DFT results

HSE06+D3(BJ) run on YInS3 (Cmc21) finished: effective mass of electrons = 0.44 mₑ
r2SCAN+D3(BJ) run on 3R-WS2 (R3m) finished: calculated band gap Eg = 1.15 eV [experiment: optical gap 2.07 eV (3R)]
HISS run on CrB-type zirconium monosilicide, +2% (010) biaxial strain (remark: without LO-TO splitting) finished: top zone-centre optical mode = 380 cm^-1
PET-MAD-S 1.6 (machine-learned potential) run on Cu3AlS4 (I-42m), +2.25% uniaxial deformation along [001] (remark: without LO-TO splitting) finished: top zone-centre optical mode = 427 cm^-1
MS1 run on TiSb2 (titanium diantimonide) (I4/mmm) finished: electronic density of states near the Fermi level (within about 0.2 eV) = 0.610 states/eV per atom, Fermi-surface average of vF = 5.529 10⁵ m/s
DFT (PBEsol) run on TaRuN2 (Pmm2) (remark: without LO-TO splitting) finished: top zone-centre optical mode = 615 cm^-1
r2SCAN+rVV10 run on MgMoSe4 (C2/c), -3% (010) biaxial strain finished: lattice parameter a = 7.200 Å, length of lattice vector b = 16.08 Å, cell length c = 6.041 Å, volumetric mass density = 5.047 g/cc, mean nearest-neighbor separation = 2.424 Å, smallest first-neighbour distance of molybdenum = 2.305 Å
MS1 run on CaMg5Sb4 (P-3m1) finished: effective mass of electrons = 0.28 mₑ
PBE0 run on KTaO3 (potassium tantalum oxide) (Pm-3m) finished: calculated band gap Eg = 4.25 eV [experiment: band gap 3.6 eV (powder, diffuse reflectance absorption spectroscopy)]
PET-OMAD-S (machine-learned potential) run on ordered GaAs0.25P0.25Sb0.5 (I-4), +1.5% uniaxial deformation along [100] (remark: without LO-TO splitting) finished: top zone-centre optical mode = 334 cm^-1
PET-MAD-S 1.6 (machine-learned potential) run on VAu3 (P4/mmm) (remark: not the ground state) finished: enthalpy of formation = -0.01 eV/atom
SevenNet-l3i5 (machine-learned potential) run on Ta2Nb2Pt (Cm), +1.2% uniaxial deformation along [010] (remark: without LO-TO splitting) finished: top zone-centre optical mode = 180 cm^-1
PET-OMat-S+D3(BJ) (machine-learned potential) run on K2ThIBr5 (Cm) finished: max. Γ phonon freq. (computed cell) = 176.3 cm^-1, energy of mixing ΔE_mix (reference states: K2ThI6 and K2ThBr6, both in space group P-31m) = 0.239 meV per atom
DFT (PBEsol) run on ordered InP0.2As0.8 (I-4m2), +1.2% (001) biaxial strain finished: E(ε) − E(0) = 1.776 meV per atom, average in-plane normal stress (+ tensile, − compressive) = 0.863 GPa
MACE-MPA-0 (machine-learned potential) run on HfZrSn2O8 (Immm) finished: bulk modulus K = 186 GPa
HSE06 hybrid DFT run on Bi2O2S (bismuth oxysulphide) (P-3m1) finished: volume per atom = 18.3 A^3/atom